Simulation summary

According to rev-vdW-DF2, Zr3Se2Te4 in P-3m1 has a DOS near EF (about ±0.2 eV) of 0.315 states/eV per atom.
According to DFT-r2SCAN, SnHg4Se4Te in I-4m2 has an atomic volume of 32.4 Å3/atom.
At the PET-OMat-S (machine-learned potential) level, SrAgAsO4 in Cmcm (remark: without LO-TO splitting) shows an ω_max(Γ) of 785 cm-1.
According to DFT-PBEsol, ScGe2TaO6 in Amm2 has a transverse wave speed cT in a polycrystalline solid of 2.473 km/s and a Debye temperature from elastic constants of 350.1 K.
At the DFT-r2SCAN level, Co5Li intermetallic in P4/mmm shows a DOS near EF (about ±0.2 eV) of 0.607 states/eV per atom, a DOS spin polarization near EF of -59.37 % and a maximum atom-resolved spin moment of 1.921 Bohr magnetons.
At the DFT-PBEsol level, 3R β-CuCNS in R3m (remark: without LO-TO splitting) shows an ω_max(Γ) of 2191 cm-1. Measurements on it find a highest zone-centre phonon of 2173 cm⁻¹ (3-layer polytype, powder, Raman).
According to DFT-HSE06, M-YTaO4 (uniaxial strain ε = +2% along [100]) has an atomic volume of 12.3 Å3/atom. As measured, unstrained YTaO4 (P2/c) has a volume of 12.21 Å³/atom (diffraction).
At the DFT-PBEsol level, Tl2HSBr in P2_1/m (+2% uniaxial deformation along [100], cell otherwise fixed) shows an elastic strain energy of 0.802 meV/atom and a uniaxial stress (+ tensile, − compressive) of 0.489 GPa.